{"compound": "Ag1 Al5 Ti1", "space_group": "P4/mmm, No. 123", "method": "DFT-r2SCAN", "density of states N(E) averaged over approximately EF ± 0.2 eV [states/eV per atom]": 0.348}
{"compound": "CoCu5", "space_group": "C2/m", "method": "SevenNet-l3i5 (machine-learned potential)", "maximum phonon frequency at Γ (simulation cell) [cm-1]": 279.8}
{"compound": "Mg1 S4 Se1 Zn4", "space_group": "R3m, No. 160", "method": "DFT-r2SCAN", "length of lattice vector a [Å]": 3.885, "c [Å]": 47.74, "calculated density [g cm⁻³]": 3.936, "mean nearest-neighbour distance [Å]": 2.357}
{"compound": "Ga1 K3 O8 P2", "space_group": "C2/m, No. 12", "method": "DFT-HSE06", "theoretical Eg (direct) [eV]": 6.635}
{"compound": "Ba1 Mg1 O8 S2", "space_group": "R-3, No. 148", "method": "DFT-r2SCAN", "CBM effective mass [m0]": 0.49}
{"compound": "Fr2 I6 In1 Sc1", "space_group": "Fm-3m, No. 225", "system": "lattice fixed to that of Fr₂YInI₆", "method": "DFT-PBEsol", "mean electronic dielectric constant ε∞": 4.652, "directionally averaged long-wavelength refractive index": 2.157, "birefringence n∥ − n⊥ relative to the optic axis": 0.000}
{"compound": "Cd2Hg3STe4", "space_group": "Cm", "system": "-0.8% uniaxial strain along [010]", "method": "PET-MAD-S 1.6+D3(BJ) (machine-learned potential)", "lowest optical phonon frequency at Γ (imaginary shown as negative) [cm-1]": 18.06}
{"compound": "Ba1 Rh2 Zn1", "space_group": "R-3m, No. 166", "method": "DFT-r2SCAN", "intrinsic resistivity at 300 K [μΩ-cm]": 48.7}
{"compound": "europium oxyfluoride (EuOF)", "space_group": "R-3m, No. 166", "method": "DFT-HSE06", "remark": "doubtful", "theoretical Eg [eV]": 3.36}
{"compound": "Pb5SSe4", "space_group": "I4/mmm", "method": "HSEsol", "theoretical Eg [eV]": 0.67}
{"compound": "tetragonal lead titanate", "method": "mBEEF", "remark": "doubtful: it relaxed to a cell whose proportions differ from the given one's by over 8%", "average volume per atom [Å³/atom]": 14.0, "experiment": "volume = 12.66 Å³/atom (90 K, diffraction)"}
{"compound": "As1 Mg1 Ru1", "space_group": "P-62m, No. 189", "method": "N12-SX", "theoretical Eg [eV]": 0.00}
{"compound": "Cu1 In4", "space_group": "Pm-3m, No. 221", "method": "PET-OMat-S (machine-learned potential)", "average volume per atom [Å³/atom]": 27.2}
{"compound": "disilicon dinitride oxide (Si₂N₂O)", "space_group": "Cmc2₁, No. 36", "system": "ε_[001] = -0.5%, uniaxial", "method": "PET-OMat-S (machine-learned potential)", "average κL at 300 K [W/mK]": 70.12, "κl,avg (300 K, no isotope scattering) [W/mK]": 71.18}
{"compound": "LaYGaIn", "space_group": "F-43m", "method": "HSE12", "lowest optical phonon frequency at Γ (imaginary shown as negative) [cm-1]": 120.4}
{"compound": "Cr5 Mo1", "space_group": "C2/m, No. 12", "method": "HSEsol", "density of states N(E) averaged over approximately EF ± 0.2 eV [states/eV per atom]": 0.441}
{"compound": "PMCA CZTS", "system": "-3.6% biaxial strain parallel to (001)", "method": "DFT-PBEsol", "lowest optical phonon frequency at Γ (imaginary shown as negative) [cm-1]": 62.58}
{"compound": "PtNi2Si4", "space_group": "R-3m", "system": "at 3 GPa", "method": "DFT-r2SCAN", "average volume per atom [Å³/atom]": 13.3}
{"compound": "Al2 Ga1 N4 Sc1", "space_group": "Pmm2, No. 25", "system": "+4.5% biaxial strain parallel to (001)", "method": "PBEsol on HSE06 bands + SOC", "μn (directional avg., T = 300 K) [cm²/(V s)]": 358.3, "average electron mobility in the strained plane at 300 K [cm²/(V s)]": 344.4, "electron mobility μ⊥ (perpendicular to the strained plane, T = 300 K) [cm²/(V s)]": 386.0}
{"compound": "Ir3 Mg1", "space_group": "Imm2, No. 44", "system": "-2.25% biaxial strain parallel to (001)", "method": "DFT-PBEsol", "lowest optical phonon frequency at Γ (imaginary shown as negative) [cm-1]": 124.2}
{"compound": "Ge5 Si1 Sn4", "space_group": "R3m, No. 160", "system": "at 0.5 GPa", "method": "DFT-r2SCAN", "remark": "without LO-TO splitting", "ω_max(Γ) [cm-1]": 369}
{"compound": "Al1 H1 P1 Rb1", "space_group": "P6₃mc, No. 186", "system": "+3% (0001) biaxial strain, out-of-plane dimension fixed", "method": "DFT-r2SCAN", "lowest optical phonon frequency at Γ (imaginary shown as negative) [cm-1]": 59.35}
{"compound": "Au1 Pd1 Sn4", "space_group": "P4/mmm, No. 123", "method": "DFT (LDA)", "average volume per atom [Å³/atom]": 22.9}
{"compound": "Ag2 Lu1 Y3", "space_group": "P4/mmm, No. 123", "method": "DFT-PBEsol", "lowest optical phonon frequency at Γ (imaginary shown as negative) [cm-1]": 60.48, "phonon contribution to the basal-plane electrical resistivity at 300 K [μΩ-cm]": 28.75, "phonon-limited resistivity along the c axis at 300 K [μΩ-cm]": 133.3, "dimensionless electron–phonon coupling λel-ph": 0.377, "electronic mean free path ℓ at 300 K [nm]": 4.144}